{"compound": "β-lithium orthophosphate", "method": "r2SCAN+rVV10", "formation energy [eV per atom]": -2.62, "observed": "formation enthalpy -2096 kJ/mol (powder, 298.15 K, evaluated thermochemical data)"}